1. Al3Li5Si2As2 [I-4m2, no. 119]: HSE06 hybrid DFT volume 17 Å3/atom
2. Al4Li9 [C2/m, no. 12]: r²SCAN+rVV10 volume 17 Å3/atom; vs observed: volume 17.14 Å³/atom (diffraction)
3. InLiI [C2/m, no. 12]: r2SCAN meta-GGA volume 34 Å3/atom
4. BaPdAs [P213]: r²SCAN+rVV10 volume 26 Å3/atom
5. SnCrCs2Br6 [P4/mmm, no. 123]: r²SCAN+rVV10 volume 34 Å3/atom
6. Rh2KP2 [I4/mmm, no. 139]: r2SCAN meta-GGA volume 20 Å3/atom; vs observed: volume 19.59 Å³/atom (diffraction)
7. VBaO3F [Pnma, no. 62]: r2SCAN meta-GGA volume 15 Å3/atom
8. CoLaGeH [P4/nmm, no. 129]: DFT (PBEsol) volume 16 Å3/atom
9. TaGeB [Cmcm, no. 63]: r2SCAN meta-GGA volume 12 Å3/atom
10. ZnLaGeI [P-3m1, no. 164]: r²SCAN+D4 volume 29 Å3/atom
11. Ti3ON [R3m, no. 160]: r2SCAN meta-GGA volume 11 Å3/atom
12. HBO2 [Cc, no. 9]: r²SCAN+rVV10 volume 7 Å3/atom; vs observed: HBO2 (P21/c): volume 8.79 Å³/atom (183 K, diffraction)
13. Ni3Sn-type Al3La [P63/mmc, no. 194]: r²SCAN+rVV10 volume 22 Å3/atom
14. ThAgTeF3 [R3m, no. 160]: r2SCAN meta-GGA volume 23 Å3/atom
15. elpasolite AlLiK2F6: r²SCAN+rVV10 volume 12 Å3/atom; vs observed: volume 12.06 Å³/atom (diffraction)
16. L12 LaPd3 [Pm-3m]: r2SCAN meta-GGA volume 19 Å3/atom; vs observed: volume 18.98 Å³/atom (diffraction)